Simulation summary

| compound | symmetry | case | experiment | functional | remark | result |
|---|---|---|---|---|---|---|
| hexagonal ScTiIr | P-62m | - | - | PBEsol | doubtful | electrical resistivity at 300 K 157 μΩ-cm |
| cubic ordered LiMg0.25Zn0.75As | P-43m | - | - | PBEsol+D3(BJ) | doubtful: it includes the strain energy of another functional's geometry | excess enthalpy over a mechanical mixture of F-43m LiMgAs and F-43m LiZnAs 14.74 meV per atom |
| orthorhombic Sr2HfO4 | Pbam | - | - | HSE06 | - | computed direct band gap 5.026 eV |
| K2MgPbTe4 | I-42m | - | - | vdW-DF2 | - | lowest q = 0 optical phonon frequency ν_opt (minus sign if imaginary) 36.87 1/cm |
| hexagonal Ti6BAs2 | P-62m | with the lattice vectors of Ti6BP2 | - | r2SCAN | - | electronic DOS in a window of about ±0.2 eV centered on the Fermi energy 0.348 states/eV per atom |
| rhombohedral Ba2AgCuAl6 | R-3m | - | - | PBEsol | - | C33 100.7 GPa; C44 24.82 GPa; Poisson's ratio (Voigt–Reuss–Hill average) 0.276; longitudinal sound speed in the polycrystalline material 4.675 km s⁻¹; S-wave velocity of the polycrystalline material 2.600 km s⁻¹; θD from elastic constants 303.2 K |
| tetragonal Hf2Ta2CN3 | P4mm | - | - | revTPSS | - | volume 11 Å³ per atom |
| monoclinic AgBS2 | Cc | under 4 GPa pressure | - | r2SCAN0 | - | computed direct band gap 2.619 eV |
| hexagonal lead selenide | P63mc | - | - | LDA | without LO-TO splitting | top zone-centre optical mode 186 1/cm |
| orthorhombic ordered Ba0.5Sr0.5ZnO2 | Pmn21 | - | - | PBEsol | - | electron band mass 0.32 m0 |
| orthorhombic ordered Cd0.6Hg0.4S0.8Te0.2 | Imm2 | - | - | r2SCAN | - | unit cell dimension a 4.288 Å; unit-cell parameter b 4.292 Å; unit cell dimension c 29.77 Å; ρ 6.027 g/cm3; avg. NN distance rNN 2.587 Å; shortest Hg–X distance (X in the first shell) 2.575 Å |
| orthorhombic ordered Al0.5In0.5P0.25As0.25Sb0.5 | Fmm2 | uniaxially strained by -1% along [100] | - | r2SCAN | - | lowest q = 0 optical phonon frequency ν_opt (minus sign if imaginary) 63.48 1/cm |
| hexagonal Ta4Rh3 | P6/mmm | - | - | PBEsol | - | computed bandgap energy 0.0 eV |
| VRh3 | R-3m | - | - | r2SCAN | - | electronic DOS in a window of about ±0.4 eV centered on the Fermi energy 0.681 states/eV per atom; max. Γ phonon freq. (computed cell) 277.2 1/cm |
| rhombohedral ordered Si0.5Ge0.125Sn0.375 | R3m | (0001) in-plane biaxial strain of +2% | - | r2SCAN+SOC | - | electronic DOS in a window of about ±0.2 eV centered on the Fermi energy 0.114 states/eV per atom |
| rhombohedral BaYTe2 | R-3m | - | - | MS2 | doubtful: it includes the strain energy of another functional's geometry | heat of formation -1.7 eV per atom |
| orthorhombic Ra2SO | Imm2 | - | - | PBEsol | - | S-wave velocity of the polycrystalline material 1.357 km s⁻¹; θD from elastic constants 148.3 K; directional harmonic mean hole mass ⟨1/mh*⟩⁻¹ 0.953 m0 |
| trigonal BaMgPd2Cd2 | P-3m1 | with the lattice vectors of BaMgPd2Zn2 | - | r2SCAN | - | avg. NN distance rNN 2.761 Å; average distance from the Cd site to its 7 nearest neighbors 2.738 Å |
| orthorhombic CaZn2Ga2 | Fmmm | - | - | HSE12 | - | computed bandgap energy 0.0 eV |
| orthorhombic WRuAg2 | Amm2 | - | - | PET-OMat-S (machine-learned potential) | - | arithmetic mean of the Voigt and Reuss shear moduli 47.38 GPa; Hill-averaged Young's modulus 126.4 GPa; Poisson's ratio (Voigt–Reuss–Hill average) 0.334; longitudinal sound speed in the polycrystalline material 3.864 km s⁻¹; S-wave velocity of the polycrystalline material 1.931 km s⁻¹; θD from elastic constants 254.1 K |
| trigonal BAl3N2P2 | P3m1 | - | - | HSE06 | - | heat of formation -0.3 eV per atom |
| rhombohedral Mo2AlC | R-3m | - | - | r2SCAN | - | electronic DOS in a window of about ±0.2 eV centered on the Fermi energy 1.042 states/eV per atom; mean magnitude of the group velocity on the Fermi surface 3.092 10⁵ m/s |
| RbBrF2 | R-3m | -2.25% biaxial strain in the (0001) plane | - | SevenNet-l3i5 (machine-learned potential) | - | volume 28 Å³ per atom |
| KGaTe2 | I4/mcm | - | - | r2SCAN | - | heat of formation -0.8 eV per atom |
| SrMg6In2 | P4/mmm | - | - | r2SCAN | - | electronic DOS in a window of about ±0.2 eV centered on the Fermi energy 0.383 states/eV per atom |
| monoclinic ordered MgGe2S1.5Se1.5 | Cm | - | - | r2SCAN | without LO-TO splitting | top zone-centre optical mode 284 1/cm |
| monoclinic MgZn2AsClI2 | Pm | - | - | PET-OMAD-S+D3(BJ) (machine-learned potential) | - | arithmetic mean of the Voigt and Reuss shear moduli 12.28 GPa; Hill-averaged Young's modulus 32.32 GPa; max. Γ phonon freq. (computed cell) 318.3 1/cm; excess enthalpy over a mechanical mixture of Pm Zn3AsClI2 and Pm Mg3AsClI2 -44.15 meV per atom; Poisson's ratio (Voigt–Reuss–Hill average) 0.316; longitudinal sound speed in the polycrystalline material 3.197 km s⁻¹ |
| rhombohedral zinc silicon nitride | R3m | under 6 GPa pressure | - | GW (G0W0@r2SCAN) | - | computed bandgap energy 2.4 eV |
| rhombohedral Pb2Ge3 | R3m | - | - | PET-OMAD-S (machine-learned potential) | without LO-TO splitting | top zone-centre optical mode 241 1/cm |
| CrVO4-type indium vanadate | - | uniaxially strained by -0.8% along [100] | - | LDA | - | energy difference ΔE with respect to the unstrained lattice 0.383 meV per atom; uniaxial stress (tension positive) -1.152 GPa |
| tetragonal LaPtIn3 | I4mm | (001) in-plane biaxial strain of -1% | - | r2SCAN | - | electronic DOS in a window of about ±0.2 eV centered on the Fermi energy 0.438 states/eV per atom; energy difference ΔE with respect to the unstrained lattice 0.377 meV per atom; mean in-plane normal stress in the tension-positive convention -0.480 GPa |
| rock-salt indium nitride | - | sheared by +4.5% between the [110] and [001] axes | InN (F-43m): highest zone-centre phonon 457 cm⁻¹ (film, Raman scattering) | GFN1-xTB (tight binding) | without LO-TO splitting | top zone-centre optical mode 259 1/cm |